Task: estimate the DFT (r2SCAN) result for Cu5 Ga1 Y6 (Cmmm).
Answer: bare intraband plasma frequency ħω_p 3.52 eV, unscreened plasma energy (minimum over polarisation directions) 3.38 eV, lowest plasmon energy 12.18 eV, localised surface plasmon Q factor (−ε1/ε2) for 633 nm light 0.15, solar absorptivity of the opaque material 43 % and luminous transmittance of a 10 nm thick film 42 %

Task: estimate the DFT (r2SCAN) result for Al8 Ge1 (I4/mmm).
Answer: bare intraband plasma frequency ħω_p 10.46 eV, unscreened plasma energy (minimum over polarisation directions) 10.39 eV, lowest plasmon energy 16.38 eV, localised surface plasmon Q factor (−ε1/ε2) for 633 nm light 1.7, solar absorptivity of the opaque material 10 % and luminous transmittance of a 10 nm thick film 6 %

Q: What does DFT (r2SCAN) give for As1 Pt4 Sb3 (P-6m2)?
A: The bare intraband plasma frequency ħω_p is 5.83 eV, the unscreened plasma energy (minimum over polarisation directions) is 5.44 eV, the lowest plasmon energy is 17.64 eV, the localised surface plasmon Q factor (−ε1/ε2) for 633 nm light is 0.90, the solar absorptivity of the opaque material is 29 % and the luminous transmittance of a 10 nm thick film is 26 %.

Task: estimate the DFT (r2SCAN) result for La6 N3 S2 Se1 (C2/m).
Answer: bare intraband plasma frequency ħω_p 3.43 eV, unscreened plasma energy (minimum over polarisation directions) 3.06 eV, lowest plasmon energy 1.84 eV, width of the transparent region above the plasmon frequency 0.00 eV, solar absorptivity of the opaque material 60 % and luminous transmittance of a 10 nm thick film 88 %

Q: What does DFT (r2SCAN) give for MgTiNi2Sn2 (R3m)?
A: The bare intraband plasma frequency ħω_p is 3.49 eV, the unscreened plasma energy (minimum over polarisation directions) is 2.73 eV, the lowest plasmon energy is 14.85 eV, the solar absorptivity of the opaque material is 49 %, the luminous transmittance of a 10 nm thick film is 22 % and the hyperbolic window width is 0.00 eV.

Task: estimate the r2SCAN+rVV10 result for Cl1 Zr1 (P-3m1).
Answer: bare intraband plasma frequency ħω_p 2.27 eV, unscreened plasma energy (minimum over polarisation directions) 0.15 eV, lowest plasmon energy 6.62 eV, solar absorptivity of the opaque material 59 %, luminous transmittance of a 10 nm thick film 34 % and hyperbolic window width 0.11 eV

Q: What does DFT (r2SCAN) give for Ca1 Mg1 Pd1 (Pnma)?
A: The bare intraband plasma frequency ħω_p is 4.57 eV, the unscreened plasma energy (minimum over polarisation directions) is 4.21 eV, the lowest plasmon energy is 7.30 eV, the localised surface plasmon Q factor (−ε1/ε2) for 633 nm light is 1.2, the solar absorptivity of the opaque material is 30 % and the luminous transmittance of a 10 nm thick film is 40 %.

Task: estimate the r2SCAN+rVV10 result for Bi2 Rh1 (Pnnm).
Answer: bare intraband plasma frequency ħω_p 3.68 eV, unscreened plasma energy (minimum over polarisation directions) 3.20 eV, lowest plasmon energy 17.06 eV, solar absorptivity of the opaque material 45 %, luminous transmittance of a 10 nm thick film 15 % and hyperbolic window width 0.00 eV

Q: What does DFT (r2SCAN) give for Sc6AsSe2S3 (C2/m)?
A: The bare intraband plasma frequency ħω_p is 3.70 eV, the unscreened plasma energy (minimum over polarisation directions) is 3.00 eV, the lowest plasmon energy is 18.91 eV, the localised surface plasmon Q factor (−ε1/ε2) for 633 nm light is 0.60, the solar absorptivity of the opaque material is 46 % and the luminous transmittance of a 10 nm thick film is 71 %.

Q: What does DFT (r2SCAN) give for Ba1 Ca5 Zn4 (P4/mmm)?
A: The bare intraband plasma frequency ħω_p is 4.27 eV, the unscreened plasma energy (minimum over polarisation directions) is 3.11 eV, the lowest plasmon energy is 9.34 eV, the localised surface plasmon Q factor (−ε1/ε2) for 633 nm light is 0.63, the solar absorptivity of the opaque material is 32 % and the luminous transmittance of a 10 nm thick film is 42 %.

Q: What does r2SCAN+rVV10 give for La8 P3 Se5 (R-3m)?
A: The bare intraband plasma frequency ħω_p is 3.41 eV, the unscreened plasma energy (minimum over polarisation directions) is 3.11 eV, the lowest plasmon energy is 1.69 eV, the width of the transparent region above the plasmon frequency is 0.18 eV, the solar absorptivity of the opaque material is 54 % and the luminous transmittance of a 10 nm thick film is 79 %.

Task: estimate the DFT (r2SCAN) result for Ge1 Si1 Ti2 (Amm2).
Answer: bare intraband plasma frequency ħω_p 2.65 eV, unscreened plasma energy (minimum over polarisation directions) 2.52 eV, lowest plasmon energy 19.03 eV, solar absorptivity of the opaque material 46 %, luminous transmittance of a 10 nm thick film 26 % and hyperbolic window width 0.00 eV

Task: estimate the DFT (r2SCAN) result for Pt4Sn5 (P63/mmc).
Answer: bare intraband plasma frequency ħω_p 6.03 eV, unscreened plasma energy (minimum over polarisation directions) 4.01 eV, lowest plasmon energy 14.90 eV, localised surface plasmon Q factor (−ε1/ε2) for 633 nm light 0.17, solar absorptivity of the opaque material 36 % and luminous transmittance of a 10 nm thick film 27 %

Task: estimate the DFT (r2SCAN) result for Au1 Nb2 Ta1 (P4mm).
Answer: bare intraband plasma frequency ħω_p 4.99 eV, unscreened plasma energy (minimum over polarisation directions) 4.81 eV, lowest plasmon energy 14.26 eV, localised surface plasmon Q factor (−ε1/ε2) for 633 nm light 0.22, solar absorptivity of the opaque material 37 % and luminous transmittance of a 10 nm thick film 20 %

Task: estimate the DFT (r2SCAN) result for Sc6WTe2 (P-62m).
Answer: bare intraband plasma frequency ħω_p 2.02 eV, unscreened plasma energy (minimum over polarisation directions) 1.90 eV, lowest plasmon energy 15.65 eV, solar absorptivity of the opaque material 48 %, luminous transmittance of a 10 nm thick film 29 % and hyperbolic window width 0.00 eV

Task: estimate the DFT (r2SCAN) result for Al18 Mg3 Ta2 (Fd-3m).
Answer: bare intraband plasma frequency ħω_p 2.50 eV, lowest plasmon energy 16.29 eV, localised surface plasmon Q factor (−ε1/ε2) for 633 nm light 0.25, solar absorptivity of the opaque material 31 %, luminous transmittance of a 10 nm thick film 12 % and ⟨ε2^inter⟩ (800–2500 nm) 65

Q: What does DFT (r2SCAN) give for L10-ordered FeAu?
A: The bare intraband plasma frequency ħω_p is 7.20 eV, the unscreened plasma energy (minimum over polarisation directions) is 6.92 eV, the localised surface plasmon Q factor (−ε1/ε2) for 633 nm light is 0.95, the solar absorptivity of the opaque material is 32 %, the luminous transmittance of a 10 nm thick film is 42 % and the hyperbolic window width is 0.00 eV.

Task: estimate the DFT (r2SCAN) result for Au1 Ba1 Ca2 Sr1 (P4/mmm).
Answer: bare intraband plasma frequency ħω_p 2.92 eV, unscreened plasma energy (minimum over polarisation directions) 2.76 eV, lowest plasmon energy 3.80 eV, width of the transparent region above the plasmon frequency 0.18 eV, localised surface plasmon Q factor (−ε1/ε2) for 633 nm light 1.2 and solar absorptivity of the opaque material 35 %

Task: estimate the DFT (r2SCAN) result for Cu3 Mg1 Sb4 Sr2 (P-4m2).
Answer: bare intraband plasma frequency ħω_p 4.44 eV, unscreened plasma energy (minimum over polarisation directions) 0.41 eV, lowest plasmon energy 13.06 eV, solar absorptivity of the opaque material 53 %, luminous transmittance of a 10 nm thick film 32 % and hyperbolic window width 0.88 eV

Task: estimate the DFT (r2SCAN) result for Au2 Ca1 Ga1 Mg1 (I-4m2).
Answer: bare intraband plasma frequency ħω_p 5.92 eV, unscreened plasma energy (minimum over polarisation directions) 5.70 eV, lowest plasmon energy 10.06 eV, localised surface plasmon Q factor (−ε1/ε2) for 633 nm light 1.9, solar absorptivity of the opaque material 26 % and luminous transmittance of a 10 nm thick film 42 %

Q: What does DFT (r2SCAN) give for Al1 Au3 Sr4 (Pmm2)?
A: The bare intraband plasma frequency ħω_p is 3.26 eV, the unscreened plasma energy (minimum over polarisation directions) is 2.30 eV, the lowest plasmon energy is 8.19 eV, the localised surface plasmon Q factor (−ε1/ε2) for 633 nm light is 0.83, the solar absorptivity of the opaque material is 39 % and the luminous transmittance of a 10 nm thick film is 53 %.

Task: estimate the DFT (r2SCAN) result for B4 Pt1 Y1 (I4/mmm).
Answer: bare intraband plasma frequency ħω_p 2.73 eV, unscreened plasma energy (minimum over polarisation directions) 2.55 eV, lowest plasmon energy 19.35 eV, solar absorptivity of the opaque material 51 %, luminous transmittance of a 10 nm thick film 31 % and hyperbolic window width 0.00 eV

Q: What does DFT (r2SCAN) give for Ca1 Ge2 In2 (P-3m1)?
A: The bare intraband plasma frequency ħω_p is 1.77 eV, the unscreened plasma energy (minimum over polarisation directions) is 1.30 eV, the lowest plasmon energy is 13.05 eV, the solar absorptivity of the opaque material is 50 %, the luminous transmittance of a 10 nm thick film is 15 % and the hyperbolic window width is 0.00 eV.

Q: What does DFT (r2SCAN) give for Y2NiAlSi (Imm2)?
A: The bare intraband plasma frequency ħω_p is 3.43 eV, the unscreened plasma energy (minimum over polarisation directions) is 2.04 eV, the lowest plasmon energy is 14.62 eV, the localised surface plasmon Q factor (−ε1/ε2) for 633 nm light is 0.24, the solar absorptivity of the opaque material is 43 % and the luminous transmittance of a 10 nm thick film is 32 %.

In experiments on Ta (Im-3m), the plasma energy is 7.2 eV (295 K, Drude fit).
Task: estimate the DFT (r2SCAN) result for Ta (P6₃/mmc).
Answer: bare intraband plasma frequency ħω_p 2.76 eV, unscreened plasma energy (minimum over polarisation directions) 2.42 eV, lowest plasmon energy 21.44 eV, solar absorptivity of the opaque material 39 %, luminous transmittance of a 10 nm thick film 12 % and hyperbolic window width 0.00 eV

Q: What does DFT (r2SCAN) give for Mg5Pt4Cu (P4/mmm)?
A: The bare intraband plasma frequency ħω_p is 6.57 eV, the unscreened plasma energy (minimum over polarisation directions) is 6.16 eV, the lowest plasmon energy is 15.61 eV, the localised surface plasmon Q factor (−ε1/ε2) for 633 nm light is 0.83, the solar absorptivity of the opaque material is 27 % and the luminous transmittance of a 10 nm thick film is 27 %.

Task: estimate the DFT (r2SCAN) result for La3NiPd3 (Imm2).
Answer: bare intraband plasma frequency ħω_p 3.05 eV, unscreened plasma energy (minimum over polarisation directions) 2.44 eV, lowest plasmon energy 10.64 eV, localised surface plasmon Q factor (−ε1/ε2) for 633 nm light 0.06, solar absorptivity of the opaque material 45 % and luminous transmittance of a 10 nm thick film 28 %

Q: What does DFT (r2SCAN) give for Au5 La1 (F-43m)?
A: The bare intraband plasma frequency ħω_p is 3.53 eV, the lowest plasmon energy is 9.48 eV, the localised surface plasmon Q factor (−ε1/ε2) for 633 nm light is 0.50, the solar absorptivity of the opaque material is 40 %, the luminous transmittance of a 10 nm thick film is 34 % and the ⟨ε2^inter⟩ (800–2500 nm) is 38.

Task: estimate the DFT (r2SCAN) result for Ag2 Hf1 Sn1 (P4/mmm).
Answer: bare intraband plasma frequency ħω_p 4.32 eV, unscreened plasma energy (minimum over polarisation directions) 3.13 eV, lowest plasmon energy 12.90 eV, solar absorptivity of the opaque material 47 %, luminous transmittance of a 10 nm thick film 24 % and hyperbolic window width 0.00 eV

Q: What does DFT (r2SCAN) give for Au1 Mg1 Zr1 (P-62m)?
A: The bare intraband plasma frequency ħω_p is 3.06 eV, the unscreened plasma energy (minimum over polarisation directions) is 2.11 eV, the lowest plasmon energy is 13.24 eV, the localised surface plasmon Q factor (−ε1/ε2) for 633 nm light is 0.45, the solar absorptivity of the opaque material is 40 % and the luminous transmittance of a 10 nm thick film is 28 %.

Task: estimate the DFT (r2SCAN) result for Ag1 In5 Mg4 (P4/mmm).
Answer: bare intraband plasma frequency ħω_p 8.02 eV, unscreened plasma energy (minimum over polarisation directions) 6.72 eV, lowest plasmon energy 11.32 eV, localised surface plasmon Q factor (−ε1/ε2) for 633 nm light 0.88, solar absorptivity of the opaque material 16 % and luminous transmittance of a 10 nm thick film 14 %

Q: What does DFT (r2SCAN) give for CuAu3ZnGa (P21/m)?
A: The bare intraband plasma frequency ħω_p is 6.31 eV, the unscreened plasma energy (minimum over polarisation directions) is 6.12 eV, the localised surface plasmon Q factor (−ε1/ε2) for 633 nm light is 1.0, the solar absorptivity of the opaque material is 24 %, the luminous transmittance of a 10 nm thick film is 24 % and the hyperbolic window width is 0.00 eV.